Computed values

Crystal & Space group & System & Method & Remark & Result & measured \\
\hline
GaCuO$_{2}$ & P3m1, No. 156 & external pressure of 6 GPa & PBE & - & cell volume per atom 11.8 A^3/atom & GaCuO2 (R-3m) at ambient pressure: volume = 11.32 Å³/atom (diffraction) \\
PbHgSSe & R3m & - & LDA & - & cell volume per atom 30.2 A^3/atom & - \\
In$_{3}$Au & C2/m, No. 12 & -2.25% (001) biaxial strain, out-of-plane dimension fixed & PET-MAD-S 1.6 (machine-learned potential) & doubtful: it relaxed to a cell whose proportions differ from the given one's by over 8% & strain energy per atom 5.958 meV/atom; avg. in-plane stress (+ = tension) -1.832 GPa & - \\
AlGa$_{5}$As$_{6}$ & P3m1, No. 156 & - & PET-OMAD-S (machine-learned potential) & - & E$_{f}$ -0.33 eV/atom & - \\
AlGa$_{2}$In$_{2}$N$_{5}$ & Imm2, No. 44 & ε$_{biax}$ = +2% in the (001) plane & MACE-MPA-0 (machine-learned potential) & - & cell volume per atom 13.2 A^3/atom & - \\
Co$_{3}$CdMg$_{2}$O$_{6}$ & P3m1, No. 156 & - & PBE & - & cell volume per atom 10.2 A^3/atom & - \\
ScB3N4 & P-6m2 & - & LDA & - & DOS near E$_{F}$ (about ±0.2 eV) 0.265 states/eV per atom & - \\
TiO$_{2}$ & Fd$\bar{3}$m, No. 227 & -2.25% (110) biaxial strain, out-of-plane dimension fixed & PBEsol & - & strain energy per atom 16.85 meV/atom; avg. in-plane stress (+ = tension) -4.929 GPa & - \\
CuCo & Imma, No. 74 & - & WC & - & net magnetic moment μ 0.81 Bohr magnetons per atom & - \\
MoTa$_{5}$N$_{6}$ & P$\bar{6}$m2, No. 187 & ε$_{biax}$ = +2.4% in the (0001) plane & r2SCAN & - & lattice strain perpendicular to the (0001) planes -0.893 % & - \\
Ni$_{2}$Si & Pnma, No. 62 & ε$_{biax}$ = +1.5% in the (001) plane & PBEsol & - & longest Si–neighbour distance in the first coordination sphere 2.722 Å; lattice strain perpendicular to the (001) planes -1.299 % & - \\
HfTaCN & P3m1, No. 156 & - & PBEsol & - & E$_{f}$ -0.82 eV/atom & - \\
α-quartz SiO$_{2}$ & - & external pressure of 10 GPa & PBEsol & - & cell volume per atom 10.7 A^3/atom & SiO2 (P3221) at ambient pressure: volume = 12.56 Å³/atom (diffraction) \\
MoSSe & P$\bar{6}$m2, No. 187 & +6.75% [11$\bar{2}$0]/[1$\bar{1}$00] shear strain & SevenNet-0+D3(BJ) (machine-learned potential) & without LO-TO splitting & ω$_{max}$(Γ) 431 cm⁻¹ & MoSSe (Janus 2H-type monolayer, P3m1): highest zone-centre phonon = 444 cm⁻¹ (monolayer, 10 K, Raman) \\
B$_{4}$PAs$_{2}$Sb & R3m, No. 160 & - & GFN1-xTB (tight binding) & - & cell volume per atom 13.6 A^3/atom & - \\
InGaS2 & P-6m2 & - & PBEsol+D3(BJ)-ATM & - & harmonic mean of the directional hole effective masses 0.315 m0 & - \\